DFT (LDA) gives thorium oxytelluride in P4/nmm a calculated VBM–CBM gap of 0.00 eV. When it is measured, the optical gap is 1.45 eV (at an unstated temperature, by optical absorption, on a single crystal). hybrid DFT (HSE06) gives Ba2CuScO4 in P4/mmm a calculated VBM–CBM gap of 3.45 eV. hybrid DFT (HSE06) predicts that Rb3Cu3As2 in I-43m has a calculated VBM–CBM gap of 0.64 eV. r²SCAN+rVV10 gives CuZrTe2 in P3m1 a calculated VBM–CBM gap of 0.00 eV.